Computed values

1. ordered PbHf$_{0.5}$Ti$_{0.5}$O$_3$ (P4/mmm), pressurized to 5 GPa: MACE-MPA-0 (machine-learned potential) volume per atom 13.1 Å^3/atom
2. B2 thallous chloride: PW91 volume per atom 29.2 Å^3/atom; vs lab value: volume = 29.68 Å³/atom (diffraction)